Calculated properties

| crystal | symmetry | case | method | remark | result | experimental value |
|---|---|---|---|---|---|---|
| K2Cd2TeO6 | C2/m, #12 | - | DFT (r2SCAN) | - | mean electron effective mass 0.39 electron masses | - |
| MgZr2Al2 | P4/mbm, #127 | - | DFT (r2SCAN) | - | interband ε2 (0.5 eV) 43; interband ε2 (0.75 eV) 42; interband ε2 (1 eV) 40; interband ε2 (1.25 eV) 41; interband ε2 (1.5 eV) 29; interband ε2 (2 eV) 17 | - |
| Rh2Pt6Sn | P42/mnm, #136 | - | DFT (r2SCAN) | - | interband ε2 (0.5 eV) 142; interband ε2 (0.75 eV) 73; interband ε2 (1 eV) 47; interband ε2 (1.25 eV) 33; interband ε2 (1.5 eV) 25; interband ε2 (2 eV) 22 | - |
| Ta4OTe9I4 | C2/c, #15 | - | r2SCAN+rVV10 | - | distance to the next valence band 0.00 eV | - |
| Ce2RuAl | P63cm, #185 | - | DFT (r2SCAN) | - | site moments (Ru) -0.08 μB | - |
| BaSrCuO3 | Imm2 | - | hybrid DFT (HSE06) | - | calculated band gap 2.87 eV | - |
| BaRh2Cu3 | Cmcm | - | DFT (r2SCAN) | - | mean Bader basin volume (Ba) 25.8 Å³; mean Bader basin volume (Rh) 19.3 Å³; mean Bader basin volume (Cu) 15.0 Å³ | - |
| VMn | Pm-3m, #221 | - | DFT (r2SCAN) | may be wrong, to judge by measurements | Curie temperature 2790 K; mean field temperature 3780 K; Curie Weiss temperature -7620 K; magnon bandwidth 922 meV | - |
| Y2HgOsO8 | Cmmm | - | DFT (r2SCAN) | - | calculated band gap 0.72 eV | - |
| ordered Ti2Sn0.5Ge0.5N | P-6m2, #187 | Mössbauer hyperfine parameters of 119Sn | DFT (r2SCAN) | - | isomer shift against CaSnO3 or SnO2 (Sn) 1.96 mm/s; quadrupole splitting (Sn) 2.17 mm/s; field gradient Vzz (Sn) -26.1 ×10²¹ V/m²; field gradient's asymmetry (Sn) 0.00 | - |
| MnCr2O4 | Pnma, #62 | - | r2SCAN+U | - | net magnetic moment 0.00 μB per atom | MnCr2O4 (Fd-3m): net moment 0.157 μB/atom (roughly, in a non-collinear spiral order, at 5 K, from magnetisation curves, on a powder) |
| Cs3Nd2HoTe6 | C2/m, #12 | - | r2SCAN+rVV10 | - | hole mass (along a) 0.39 m_e; hole mass (along b) 0.39 m_e; hole mass (normal to the ab plane) 2.6 m_e | - |